First-principles data

Al2SeS (No. 187)
functional: r²SCAN+rVV10
calculated band gap: 1.52 eV

AlTaC2 (P4/mmm)
functional: DFT (PBEsol)
elastic constant C13: 137.6 GPa
elastic constant C33: 485.6 GPa
elastic constant C44: 164.6 GPa
Poisson's ratio (Hill average): 0.230
longitudinal speed of sound in a polycrystal: 7.412 km/s
transverse speed of sound in a polycrystal: 4.388 km/s

Li5AsO (No. 216)
functional: DFT (PBE)
remark: doubtful: it includes the strain energy of another functional's geometry
formation energy: -0.83 eV per atom

intermetallic Au2HgSn (No. 187), at 1 GPa
functional: DFT (r2SCAN)
density of states within about 0.4 eV of the Fermi level: 0.330 states/eV per atom

Fe2CoNi5 (Pmmm)
functional: DFT (PBE)
density of states within about 0.2 eV of the Fermi level: 0.644 states/eV per atom
spin polarisation near the Fermi level: -54.21 %
largest spin moment on one atom: 2.780 μB

β-quartz GeO2 (No. 180)
functional: DFT-LDA
energy relative to the I-4m2 structure: 52.02 meV/atom

Li2NiMn3O8 (lithium nickel manganese oxide) (No. 166), (0001)-plane biaxial strain: +1%
functional: SevenNet-l3i5+D3(BJ) (machine-learned potential)
remark: not the ground state
energy relative to the unstrained cell: 1.464 meV/atom
mean in-plane stress, positive in tension: 2.294 GPa

HgCdSe2 (P3m1)
functional: TASK
calculated smallest direct gap: 0.666 eV

Mn3AlC (manganese aluminum carbide) (No. 221), (111)-layered antiferromagnetic order
functional: DFT (PBE)
density of states within about 0.4 eV of the Fermi level: 0.839 states/eV per atom
largest spin moment on one atom: 1.572 μB
energy relative to the ferromagnetic start: 8.59 meV per Mn atom
lab value: Mn3AlC (perovskite type, Pm-3m): ordered moment = 1.25 μB (for Mn)

Ga4TeSe2S (No. 156)
functional: hybrid DFT (HSE06)
calculated smallest direct gap: 1.349 eV

SbO2 (P42/mnm)
functional: LAK
formation energy: -1.35 eV per atom
lab value: Sb2O4 (phase not stated): formation enthalpy = -907.5 kJ/mol, or -1.568 eV/atom (298 K)

Sr2GaVO6 (Fm-3m)
functional: DFT (PBEsol)
bulk modulus: 178 GPa

GePb2 (No. 119)
functional: DFT-LDA
formation energy: 0.23 eV per atom

L10 PdFe (P4/mmm)
functional: vdW-DF2
net magnetic moment: 1.60 μB per atom
lab value: PdFe (alloy, Fm-3m): saturation moment per atom = 1.685 μB (magnetic induction)

CdSnGe2O7 (C2)
functional: DFT (r2SCAN)
lattice constant a: 6.912 Å
lattice constant b: 8.670 Å
lattice constant c: 4.866 Å
density: 5.688 g/cm³
mean distance to the nearest neighbour: 1.817 Å
β of the conventional cell: 102.1 °

Co2RhPt (P3m1)
functional: DFT (PBE)
net magnetic moment: 1.06 μB per atom